Computed values

Calculations on monoclinic Sc4AlGaN6 (C2/m) (+1.6% biaxial strain in the (001) plane) with DFT (PBEsol) yield a lattice parameter a of 5.493 angstrom, a b-axis lattice constant of 9.318 angstrom, a cell parameter along the c axis of 5.385 angstrom, a density of 4.654 g/cm^3, an average distance from each atom to its closest neighbor of 2.150 angstrom and a minimum first-shell coordination distance d_min of N of 2.127 angstrom.
Calculations on trigonal In2BNAs2 (P3m1) (at 4.5 GPa) with DFT (PBE) yield a lattice parameter a of 3.785 angstrom, a cell parameter along the c axis of 9.571 angstrom, a density of 5.654 g/cm^3, an average distance from each atom to its closest neighbor of 2.209 angstrom and a mean distance d_avg of the 4 nearest atoms from the B site of 2.157 angstrom.
With DFT (PBEsol), we obtain for orthorhombic HfZrO3Se (Pmm2) a lattice parameter a of 3.436 angstrom, a b-axis lattice constant of 3.896 angstrom, a density of 7.051 g/cm^3 and an average distance from each atom to its closest neighbor of 2.115 angstrom.
With DFT (PBEsol), we obtain for cubic NdFeO3 (Pm-3m) (at 20 GPa) (remark: not the ground state) a lattice parameter a of 3.663 angstrom, a density of 8.379 g/cm^3 and an average distance from each atom to its closest neighbor of 1.983 angstrom. Experimentally, NdFeO3 (Pnma) at ambient pressure has a density of 6.96 g/cm³ (single crystal, X-ray density, X-ray diffraction).
Calculations on orthorhombic Pb3ZrTi2O9 (Cmmm) with r2SCAN meta-GGA yield a lattice parameter a of 5.678 angstrom, a b-axis lattice constant of 17.01 angstrom, a cell parameter along the c axis of 4.032 angstrom, a density of 8.123 g/cm^3, an average distance from each atom to its closest neighbor of 2.090 angstrom and a minimum first-shell coordination distance d_min of O of 1.900 angstrom.
With r2SCAN meta-GGA, we obtain for hexagonal Laves phase YOs2 (-4.5% biaxial strain in the (0001) plane) a lattice parameter a of 5.030 angstrom, a cell parameter along the c axis of 9.335 angstrom, a density of 15.24 g/cm^3, an average distance from each atom to its closest neighbor of 2.685 angstrom, a minimum first-shell coordination distance d_min of Os of 2.467 angstrom and a distance from Os to its farthest first-shell neighbor of 2.763 angstrom. Measurements on unstrained YOs2 (hexagonal Laves C14, MgZn2-type, P63/mmc) find a = 5.307, c = 8.79 Å (300 K, powder XRD).
With DFT (PBE), we obtain for tetragonal La4InSnSi4 (P4/m) (at 6 GPa) a lattice parameter a of 7.281 angstrom, a cell parameter along the c axis of 4.420 angstrom, a density of 6.390 g/cm^3, an average distance from each atom to its closest neighbor of 2.751 angstrom, a minimum first-shell coordination distance d_min of Sn of 2.959 angstrom and a distance from Sn to its farthest first-shell neighbor of 2.959 angstrom.
Calculations on orthorhombic Co3TiSi8 (Cmmm) (at 4 GPa) with DFT (PBE) yield a lattice parameter a of 7.053 angstrom, a b-axis lattice constant of 12.57 angstrom, a cell parameter along the c axis of 3.674 angstrom, a density of 4.581 g/cm^3, an average distance from each atom to its closest neighbor of 2.321 angstrom and a mean distance d_avg of the 8 nearest atoms from the Ti site of 2.539 angstrom.
With PBE+U, we obtain for Mn3Bi2O8 (Cmce) a lattice parameter a of 6.390 angstrom, a b-axis lattice constant of 11.54 angstrom and a cell parameter along the c axis of 9.202 angstrom.
With DFT (PBE), we obtain for orthorhombic Ta2NbC3 (Immm) a lattice parameter a of 3.168 angstrom, a b-axis lattice constant of 4.480 angstrom, a cell parameter along the c axis of 9.506 angstrom, a density of 12.08 g/cm^3, an average distance from each atom to its closest neighbor of 2.234 angstrom and a minimum first-shell coordination distance d_min of Ta of 2.231 angstrom.
Calculations on GeSi3O8 (P3) with DFT (PBEsol) yield a lattice parameter a of 5.067 angstrom, a cell parameter along the c axis of 8.756 angstrom, a density of 2.430 g/cm^3, an average distance from each atom to its closest neighbor of 1.626 angstrom, a minimum first-shell coordination distance d_min of O of 1.608 angstrom and a distance from O to its farthest first-shell neighbor of 1.740 angstrom.
With r2SCAN meta-GGA, we obtain for orthorhombic Ag3CuIn8 (C222) (-4.5% biaxial strain in the (001) plane) a lattice parameter a of 5.285 angstrom, a b-axis lattice constant of 9.249 angstrom, a cell parameter along the c axis of 10.04 angstrom, a density of 8.833 g/cm^3, an average distance from each atom to its closest neighbor of 2.796 angstrom and a minimum first-shell coordination distance d_min of In of 2.821 angstrom.
Calculations on monoclinic Ni3Sn2Sb2 (Cm) (-1.5% biaxial strain in the (001) plane) with DFT (PBEsol) yield a lattice parameter a of 11.94 angstrom, a b-axis lattice constant of 3.970 angstrom, a cell parameter along the c axis of 5.318 angstrom, a density of 8.906 g/cm^3, an average distance from each atom to its closest neighbor of 2.546 angstrom and a minimum first-shell coordination distance d_min of Ni of 2.478 angstrom.
With DFT (PBEsol), we obtain for trigonal ordered W0.5Mo0.5N (P-3m1) (-1% biaxial strain in the (11-20) plane) a lattice parameter a of 2.814 angstrom, a cell parameter along the c axis of 5.632 angstrom, a density of 13.12 g/cm^3, an average distance from each atom to its closest neighbor of 2.152 angstrom, a minimum first-shell coordination distance d_min of W of 2.151 angstrom and a distance from W to its farthest first-shell neighbor of 2.154 angstrom.
With DFT (PBE), we obtain for rhombohedral ordered Mg0.5Zn0.5Se (R-3m) (at 0.5 GPa) a lattice parameter a of 3.841 angstrom, a cell parameter along the c axis of 18.79 angstrom, a density of 5.139 g/cm^3, an average distance from each atom to its closest neighbor of 2.701 angstrom, a minimum first-shell coordination distance d_min of Mg of 2.744 angstrom and a distance from Mg to its farthest first-shell neighbor of 2.744 angstrom.
With DFT (PBEsol), we obtain for tetragonal LiLaZn4Ge4 (P4mm) a lattice parameter a of 4.229 angstrom, a cell parameter along the c axis of 10.50 angstrom, a density of 6.169 g/cm^3, an average distance from each atom to its closest neighbor of 2.604 angstrom, a minimum first-shell coordination distance d_min of Ge of 2.380 angstrom and a distance from Ge to its farthest first-shell neighbor of 2.601 angstrom.